First-principles data

Q: What does PBEsol give for Ga₇P₄As₃ (R3m) (remark: without LO-TO splitting)?
A: The ω_max(Γ) is 374 1/cm.

Q: What does rigid-ion Morse (force field) give for akimotoite (MgSiO3) (R-3) (+6.75% shear strain between [11-20] and [0001]) (remark: without LO-TO splitting)?
A: The ω_max(Γ) is 930 1/cm.
When unstrained MgSiO3 (R-3) is measured, the highest zone-centre phonon is 802 cm⁻¹ (powder, 293 K, Raman spectroscopy).

Q: What does PBEsol give for AgAlO₂ (silver aluminum oxide) (P6₃/mmc) (uniaxially strained by +0.75% along [11̄00]) (remark: without LO-TO splitting)?
A: The ω_max(Γ) is 779 1/cm.
In the lab, unstrained AgAlO2 (3-layer polytype, R-3m) shows a highest zone-centre phonon of 711 cm⁻¹ (powder, Raman).

Q: What does r²SCAN give for intermetallic Nb₅Ag (Cmmm) (uniaxially strained by +1.5% along [100]) (remark: without LO-TO splitting)?
A: The ω_max(Γ) is 227 1/cm.

Q: What does PET-OMat-S (machine-learned potential) give for LiInS2 (P3m1) (remark: without LO-TO splitting)?
A: The ω_max(Γ) is 360 1/cm.
Experimentally, LiInS2 (Pna21) has a highest zone-centre phonon of 400.4 cm⁻¹ (single crystal, polarized infrared reflectivity fit).

Q: What does PBEsol give for Sc₂Hf₂O₇ (scandium hafnium oxide) (Fd3̄m) (remark: without LO-TO splitting)?
A: The ω_max(Γ) is 809 1/cm.

Q: What does PBEsol give for SrMnGe (strontium manganese germanide) (P4/nmm) (uniaxially strained by +2% along [001]) (remark: without LO-TO splitting)?
A: The ω_max(Γ) is 281 1/cm.

Task: estimate the HSE06 result for MgNa₂SiTe₄ (I4̄2m) (remark: without LO-TO splitting).
Answer: ω_max(Γ) 362 1/cm

Q: What does PBEsol give for intermetallic TaTiMn₄ (F4̄3m) (remark: without LO-TO splitting)?
A: The ω_max(Γ) is 375 1/cm.

Q: What does N12 give for CdCN2 (R-3m) (remark: doubtful: differences from other cells or methods may come from unequal k-meshes, smearings or other settings; without LO-TO splitting)?
A: The ω_max(Γ) is 2137 1/cm.

Q: What does r²SCAN give for BiSeO (I4/mmm) (at 2 GPa) (remark: without LO-TO splitting)?
A: The ω_max(Γ) is 408 1/cm.

Q: What does GFN1-xTB (tight binding) give for Al₂Ga₂BP₅ (R3m) (remark: without LO-TO splitting)?
A: The ω_max(Γ) is 650 1/cm.